monoclinic calcium manganese tin oxide (Ca<sub>4</sub>Mn<sub>3</sub>SnO<sub>12</sub>) (space group P2<sub>1</sub>/c) was studied in r²SCAN+U (remark: the magnetic order is undecided), where its largest local moment equals 2.61 μ_B, its μ_0M_s equals 0.16 T and its energy advantage of parallel spin alignment over the best alternative arrangement equals -9 meV per magnetic atom.
Sc2CI2 (space group P-3m1) was studied in r²SCAN+rVV10, where its volume per atom equals 23 A^3/atom.
cubic intermetallic Zr<sub>6</sub>TiFe<sub>14</sub>Co<sub>8</sub> (space group Fm-3m) was studied in r2SCAN, where its formation energy from the elements equals -0.2 eV/atom.
Within r²SCAN+U, tetragonal iron protactinium oxide (FePaO<sub>4</sub>) (space group I4<sub>1</sub>/amd) is found to have a crystallographic density D<sub>x</sub> of 7.16 g/cm^3.
monoclinic BeB<sub>2</sub>O<sub>4</sub> (space group Cc) (no spin) was studied in r2SCAN, where its volume per atom equals 7 A^3/atom.
Within r2SCAN, Os2B3 (space group P63/mmc) is found to have a volume per atom of 10 A^3/atom.
Experiment gives PbPd3 (Pm-3m) a volume of 16.16 Å³/atom (diffraction). L12 PbPd<sub>3</sub> was studied in r2SCAN, where its volume per atom equals 17 A^3/atom.
hexagonal rubidium selenide (space group P-62m) was studied in derived from G0W0 with the Bethe-Salpeter equation (from r²SCAN), where its computed absolute difference between the optical band gap and 3.1 eV equals 0.01 eV.